Calculated properties

Q: What does PET-OMat-S (machine-learned potential) give for NbP [P6̄m2, No. 187] (remark: without LO-TO splitting)?
A: The highest phonon wavenumber at q = 0 (without LO–TO splitting) is 364 cm^-1.
Experiment gives NbP (I41md) a highest zone-centre phonon of 391 cm⁻¹ (single crystal, Raman at room temperature).

Q: What does r²SCAN give for α-Ti [P6₃/mmc, No. 194] (+1.5% uniaxial strain along [1-100], other dimensions held) (remark: without LO-TO splitting)?
A: The highest phonon wavenumber at q = 0 (without LO–TO splitting) is 163 cm^-1.

Q: What does PET-OMAD-S (machine-learned potential) give for Au₂In₃Sb [R3m, No. 160] (remark: without LO-TO splitting)?
A: The highest phonon wavenumber at q = 0 (without LO–TO splitting) is 129 cm^-1.

Q: What does PET-MAD-S 1.6 (machine-learned potential) give for nickeline (NiAs) (at 5 GPa) (remark: without LO-TO splitting)?
A: The highest phonon wavenumber at q = 0 (without LO–TO splitting) is 317 cm^-1.

Task: estimate the r²SCAN result for Cd₄Se₃Te [P3m1, No. 156] (remark: without LO-TO splitting).
Answer: highest phonon wavenumber at q = 0 (without LO–TO splitting) 193 cm^-1

Q: What does GGA-PBE give for V2CN [P4/mmm] (-2.4% biaxial strain in the (110) plane, other dimensions held) (remark: without LO-TO splitting)?
A: The highest phonon wavenumber at q = 0 (without LO–TO splitting) is 667 cm^-1.

Task: estimate the GGA-PBE result for BN [F-43m] (-1.5% biaxial strain in the (111) plane) (remark: without LO-TO splitting).
Answer: highest phonon wavenumber at q = 0 (without LO–TO splitting) 1079 cm^-1
Experiment gives unstrained BN (zinc blende (cubic), F-43m) a highest zone-centre phonon of 1056 cm⁻¹ (Raman scattering).

Q: What does rigid-ion Morse (force field) give for Mg₃ZnSn₂O₈ [R3̄m, No. 166] (remark: without LO-TO splitting)?
A: The highest phonon wavenumber at q = 0 (without LO–TO splitting) is 833 cm^-1.

Q: What does PET-OMat-S (machine-learned potential) give for Ga₃Al₂P₂Sb₃ [Cm, No. 8] (remark: without LO-TO splitting)?
A: The highest phonon wavenumber at q = 0 (without LO–TO splitting) is 390 cm^-1.

Q: What does PET-MAD-S 1.6 (machine-learned potential) give for GaBPSb [P3m1, No. 156] (-1.6% biaxial strain in the (10-10) plane) (remark: without LO-TO splitting)?
A: The highest phonon wavenumber at q = 0 (without LO–TO splitting) is 699 cm^-1.

Q: What does GGA-PBEsol give for HgCdS₂ [P4/mmm, No. 123] (remark: without LO-TO splitting)?
A: The highest phonon wavenumber at q = 0 (without LO–TO splitting) is 257 cm^-1.

Task: estimate the GGA-PBE result for MoRu [P6̄m2, No. 187] (-3.6% biaxial strain in the (0001) plane, other dimensions held) (remark: without LO-TO splitting).
Answer: highest phonon wavenumber at q = 0 (without LO–TO splitting) 186 cm^-1

Task: estimate the AM05 result for SrAl4 [I4/mmm] (remark: without LO-TO splitting).
Answer: highest phonon wavenumber at q = 0 (without LO–TO splitting) 383 cm^-1

Q: What does PET-MAD-S 1.6 (machine-learned potential) give for wurtzite GaN (+2% biaxial strain in the (0001) plane) (remark: without LO-TO splitting)?
A: The highest phonon wavenumber at q = 0 (without LO–TO splitting) is 667 cm^-1.
When unstrained GaN (P63mc) is measured, the highest zone-centre phonon is 692 cm⁻¹ (300 K, inelastic x-ray scattering).

Q: What does PET-OMat-S (machine-learned potential) give for WC [P6₃mc, No. 186] (remark: without LO-TO splitting)?
A: The highest phonon wavenumber at q = 0 (without LO–TO splitting) is 685 cm^-1.

Task: estimate the LDA result for Pd₂ScHg [Fm3̄m, No. 225] (on the lattice of Pd2AuHg) (remark: without LO-TO splitting).
Answer: highest phonon wavenumber at q = 0 (without LO–TO splitting) 216 cm^-1

Q: What does GGA-PBEsol give for S [P3121] (remark: without LO-TO splitting)?
A: The highest phonon wavenumber at q = 0 (without LO–TO splitting) is 473 cm^-1.
When S (orthorhombic (rhombic), Fddd) is measured, the highest zone-centre phonon is 477 cm⁻¹ (100 K, Raman-active Ag internal mode, Raman scattering).

Q: What does SevenNet-l3i5 (machine-learned potential) give for GdInO₃ [C2/m, No. 12] (remark: without LO-TO splitting)?
A: The highest phonon wavenumber at q = 0 (without LO–TO splitting) is 608 cm^-1.
In the lab, GdInO3 (P63cm) shows a highest zone-centre phonon of 607 cm⁻¹ (powder, Raman scattering).

Q: What does MACE-MPA-0 (machine-learned potential) give for HgZnSTe [P4̄m2, No. 115] (remark: without LO-TO splitting)?
A: The highest phonon wavenumber at q = 0 (without LO–TO splitting) is 248 cm^-1.

Task: estimate the MACE-MPA-0 (machine-learned potential) result for Pt₂Ni₂GeSi [P6̄m2, No. 187] (remark: without LO-TO splitting).
Answer: highest phonon wavenumber at q = 0 (without LO–TO splitting) 295 cm^-1

Q: What does LDA give for VSbO5 [Amm2] (remark: without LO-TO splitting)?
A: The highest phonon wavenumber at q = 0 (without LO–TO splitting) is 971 cm^-1.

Q: What does revPBE+D3(BJ) give for PbGeAs₂ [R3m, No. 160] (remark: without LO-TO splitting)?
A: The highest phonon wavenumber at q = 0 (without LO–TO splitting) is 299 cm^-1.

Q: What does PET-OMat-S (machine-learned potential) give for LaMnPb₂ [I4/mmm, No. 139] (remark: not the ground state; without LO-TO splitting)?
A: The highest phonon wavenumber at q = 0 (without LO–TO splitting) is 164 cm^-1.

Q: What does SevenNet-l3i5 (machine-learned potential) give for Ni₂ZrTiO₆ [R3, No. 146] (remark: without LO-TO splitting)?
A: The highest phonon wavenumber at q = 0 (without LO–TO splitting) is 638 cm^-1.

Task: estimate the GGA-PBEsol result for CsNaCl₂ [Cmcm, No. 63] (remark: without LO-TO splitting).
Answer: highest phonon wavenumber at q = 0 (without LO–TO splitting) 211 cm^-1

Q: What does PET-OMAD-S+D3(BJ) (machine-learned potential) give for CaMgCl4 [C2/m] (-1% uniaxial strain along [010]) (remark: without LO-TO splitting)?
A: The highest phonon wavenumber at q = 0 (without LO–TO splitting) is 323 cm^-1.

Task: estimate the GGA-PBEsol result for a sheet of GeSe (remark: without LO-TO splitting).
Answer: highest phonon wavenumber at q = 0 (without LO–TO splitting) 239 cm^-1

Q: What does MACE-MPA-0 (machine-learned potential) give for Mg₃CdZn₄Te₈ [Pm, No. 6] (remark: without LO-TO splitting)?
A: The highest phonon wavenumber at q = 0 (without LO–TO splitting) is 256 cm^-1.

Q: What does PET-MAD-S 1.6 (machine-learned potential) give for BaCdBiF [P4/nmm, No. 129] (remark: without LO-TO splitting)?
A: The highest phonon wavenumber at q = 0 (without LO–TO splitting) is 213 cm^-1.

Q: What does SevenNet-l3i5 (machine-learned potential) give for TiAlP2 [P-4m2] (remark: without LO-TO splitting)?
A: The highest phonon wavenumber at q = 0 (without LO–TO splitting) is 377 cm^-1.

Q: What does PET-OMat-S (machine-learned potential) give for Pb₂FeTaO₆ [P4/mmm, No. 123] (remark: not the ground state; without LO-TO splitting)?
A: The highest phonon wavenumber at q = 0 (without LO–TO splitting) is 703 cm^-1.

Q: What does PET-OMat-S (machine-learned potential) give for AuAg₅Cl₆ [R3, No. 146] (remark: without LO-TO splitting)?
A: The highest phonon wavenumber at q = 0 (without LO–TO splitting) is 242 cm^-1.